Crystal, Symmetry, Functional, Remark, Result, measured
CrNbF6, I4/mmm, r²SCAN+U, -, density 3.13 g/cm³; energy above competing phases 41 meV/atom, -
TbRh2Ge2, I4/mmm, DFT-r2SCAN, -, volume 17.4 Å³ per atom, volume 17.43 Å³/atom (diffraction)
K2TcI6, I4/m, r²SCAN+rVV10, -, volume 38.1 Å³ per atom, K2TcI6 (P21/c): volume 38.60 Å³/atom (diffraction)
LuAsS, I4/mmm, DFT-r2SCAN, -, net moment 0.00 μB per atom, -
ScRe3OsSi2, Amm2, DFT-r2SCAN, -, net moment 0.00 μB per atom, -
CsCuCl2, I4/mcm, DFT-r2SCAN, -, density 3.35 g/cm³; cohesive energy 3.24 eV/atom, -
Rb2(OH)2·H2O, P1, r²SCAN+rVV10, -, density 3.27 g/cm³; cohesive energy 3.54 eV/atom, -
GdTa2BeB5, P63/mmc, DFT-r2SCAN, -, shear modulus 222 GPa; Young's modulus 507 GPa, -
CaNi3Pd2, P6/mmm, DFT-r2SCAN, -, net moment 0.38 μB per atom, -
Fe2SiO4F, P-1, r²SCAN+U, -, largest atomic moment 4.04 μB; magnetisation 0.00 T; lead of parallel spins over the best other order -40 meV per magnetic atom, -
ZrTiNi2Si2, Pmn2_1, DFT-r2SCAN, -, density 6.21 g/cm³; energy above competing phases 19 meV/atom; cohesive energy 5.72 eV/atom; states at Fermi level 0.12 per eV per atom, -
double perovskite NaBa2IO6, -, DFT-HSE06, -, computed least direct gap 4.39 eV, -
cooperite (PtS), -, DFT-r2SCAN, -, shear modulus 36 GPa; Young's modulus 99 GPa, -
Sr2B2O5, P21, DFT-PBE, -, energy of formation -2.80 eV per atom, -
KClO4, P4_12_12, DFT-r2SCAN, -, volume 14.7 Å³ per atom, "KClO4 (Pnma): volume 14.80 Å³/atom (120 K, diffraction)"
KIn4Cl5, P-1, r²SCAN+rVV10, -, density 3.71 g/cm³; cohesive energy 3.03 eV/atom, -
BaSmIr, P4/nmm, DFT-r2SCAN, 4f moments left out, net moment 0.00 μB per atom, -
SmMnSi, P4/nmm, DFT-r2SCAN, -, volume 20.3 Å³ per atom, -
Cu3O4, P2_1/c, r²SCAN+rVV10, -, spin polarisation of a current along its best direction 0.0 %; largest altermagnetic splitting 0.00 eV; mean altermagnetic splitting 0.000 eV; lead of the best altermagnetic order over the best other -9.9 meV per magnetic atom, -
FeNbI6, C2, r²SCAN+U, -, density 5.47 g/cm³; energy above competing phases 105 meV/atom; states at Fermi level 0.26 per eV per atom, -
Al3BC2, P-3m1, DFT-HSE06, -, volume 11.6 Å³ per atom, -
K3NaO2, P4_2/mcm, DFT-HSE06, -, computed least direct gap 3.09 eV, -
ThCr2Si2-type LaCo2Si2, -, DFT-r2SCAN, -, volume 16.2 Å³ per atom, volume 16.27 Å³/atom (diffraction)
YInZrO5, Cc, DFT-r2SCAN, -, density 5.86 g/cm³; cohesive energy 6.40 eV/atom, -